Calculated properties

Task: estimate the PBEsol, at 300 K with vibrations result for Fe$_4$AlB$_4$ (Immm).
Answer: volume at 300 K with vibrations by PBEsol 8.46 Å³ per atom

In the lab, Ta2C (P-3m1) shows a volume of 13.77 Å³/atom (293 K, diffraction).
Q: What does PBEsol, at 300 K with vibrations give for α-Ta2C (P-3m1)?
A: The volume at 300 K with vibrations by PBEsol is 13.69 Å³ per atom.

Q: What does PBEsol, at 300 K with vibrations give for AgZnAl (Ama2)?
A: The volume at 300 K with vibrations by PBEsol is 15.76 Å³ per atom.

Experiment gives ThSiO4 (I41/amd) a volume of 13.39 Å³/atom (diffraction).
Task: estimate the PBEsol, at 300 K with vibrations result for ThSiO4 (I41/amd).
Answer: volume at 300 K with vibrations by PBEsol 13.42 Å³ per atom

Q: What does PBEsol, at 300 K with vibrations give for CaIrSi3 (I4mm)?
A: The volume at 300 K with vibrations by PBEsol is 17.28 Å³ per atom.

Task: estimate the PBEsol, at 300 K with vibrations result for CaZn2Si2 (I4/mmm).
Answer: volume at 300 K with vibrations by PBEsol 17.82 Å³ per atom

Q: What does PBEsol, at 300 K with vibrations give for Zr$_2$BS MAX phase?
A: The volume at 300 K with vibrations by PBEsol is 16.12 Å³ per atom.

Measurements on HoIn3 (Pm-3m) find a volume of 23.86 Å³/atom (diffraction).
Task: estimate the PBEsol, at 300 K with vibrations result for HoIn$_3$ (Pm-3m).
Answer: volume at 300 K with vibrations by PBEsol 23.88 Å³ per atom

Task: estimate the PBEsol, at 300 K with vibrations result for TcSiP (C2/m).
Answer: volume at 300 K with vibrations by PBEsol 13.91 Å³ per atom

Q: What does PBEsol, at 300 K with vibrations give for Nb$_5$B$_3$C (Cmcm)?
A: The volume at 300 K with vibrations by PBEsol is 12.15 Å³ per atom.

Q: What does PBEsol, at 300 K with vibrations give for ScHfNi$_2$H$_6$ (Amm2)?
A: The volume at 300 K with vibrations by PBEsol is 7.77 Å³ per atom.

Task: estimate the PBEsol, at 300 K with vibrations result for Dy2CuP2 (P63/mmc).
Answer: volume at 300 K with vibrations by PBEsol 18.86 Å³ per atom

In experiments on RbDyO2 (R-3m), the volume is 16.96 Å³/atom (diffraction).
Q: What does PBEsol, at 300 K with vibrations give for RbDyO2 (R-3m)?
A: The volume at 300 K with vibrations by PBEsol is 16.96 Å³ per atom.

As measured, BaIrIn4 (Pmma) has a volume of 25.03 Å³/atom (273 K, diffraction).
Q: What does PBEsol, at 300 K with vibrations give for BaIrIn$_4$ (Pmma)?
A: The volume at 300 K with vibrations by PBEsol is 25.11 Å³ per atom.

Task: estimate the PBEsol, at 300 K with vibrations result for BaSi$_8$ (R-3m).
Answer: volume at 300 K with vibrations by PBEsol 22.16 Å³ per atom

Task: estimate the PBEsol, at 300 K with vibrations result for BaAu$_2$Si$_2$ (I4/mmm).
Answer: volume at 300 K with vibrations by PBEsol 20.93 Å³ per atom

Q: What does PBEsol, at 300 K with vibrations give for HfAl$_4$C$_4$ (P-3m1)?
A: The volume at 300 K with vibrations by PBEsol is 11.73 Å³ per atom.

Q: What does PBEsol, at 300 K with vibrations give for Y$_4$PtGa$_{12}$ (Im-3m)?
A: The volume at 300 K with vibrations by PBEsol is 18.38 Å³ per atom.

Q: What does PBEsol, at 300 K with vibrations give for Rh3Pb7 (Im-3m)?
A: The volume at 300 K with vibrations by PBEsol is 23.46 Å³ per atom.

In the lab, Tm2Zn17 (R-3m) shows a volume of 15.91 Å³/atom (diffraction).
Task: estimate the PBEsol, at 300 K with vibrations result for Tm$_2$Zn$_{17}$ (R-3m).
Answer: volume at 300 K with vibrations by PBEsol 15.27 Å³ per atom

Task: estimate the PBEsol, at 300 K with vibrations result for ZrPdP (Pnma).
Answer: volume at 300 K with vibrations by PBEsol 15.66 Å³ per atom

Task: estimate the PBEsol, at 300 K with vibrations result for Ti5CuSb3 (P63/mcm).
Answer: volume at 300 K with vibrations by PBEsol 17.23 Å³ per atom

Q: What does PBEsol, at 300 K with vibrations give for PrPdZn4 (P-6m2)?
A: The volume at 300 K with vibrations by PBEsol is 17.45 Å³ per atom.

Task: estimate the PBEsol, at 300 K with vibrations result for Ti$_2$CN (R-3m).
Answer: volume at 300 K with vibrations by PBEsol 9.69 Å³ per atom

Task: estimate the PBEsol, at 300 K with vibrations result for sulvanite-type copper tantalum sulfide.
Answer: volume at 300 K with vibrations by PBEsol 20.31 Å³ per atom

When NbIr3 (Pm-3m) is measured, the volume is 14.72 Å³/atom (diffraction).
Q: What does PBEsol, at 300 K with vibrations give for L12 NbIr$_3$?
A: The volume at 300 K with vibrations by PBEsol is 14.71 Å³ per atom.

Q: What does PBEsol, at 300 K with vibrations give for SmHfN$_2$ (R-3m)?
A: The volume at 300 K with vibrations by PBEsol is 13.34 Å³ per atom.

Q: What does PBEsol, at 300 K with vibrations give for Tb$_2$RuIn (Fm-3m)?
A: The volume at 300 K with vibrations by PBEsol is 22.41 Å³ per atom.

Experiment gives BeO (P63mc) a volume of 6.90 Å³/atom (diffraction).
Task: estimate the PBEsol, at 300 K with vibrations result for α-beryllia.
Answer: volume at 300 K with vibrations by PBEsol 6.98 Å³ per atom

Q: What does PBEsol, at 300 K with vibrations give for LiSmCu$_2$P$_2$ (P-3m1)?
A: The volume at 300 K with vibrations by PBEsol is 15.11 Å³ per atom.

Task: estimate the PBEsol, at 300 K with vibrations result for Hf$_2$ZrSnN (Cmcm).
Answer: volume at 300 K with vibrations by PBEsol 17.57 Å³ per atom

Experimentally, DySb (Fm-3m) has a volume of 29.12 Å³/atom (diffraction).
Q: What does PBEsol, at 300 K with vibrations give for DySb (dysprosium antimonide) (Fm-3m)?
A: The volume at 300 K with vibrations by PBEsol is 28.65 Å³ per atom.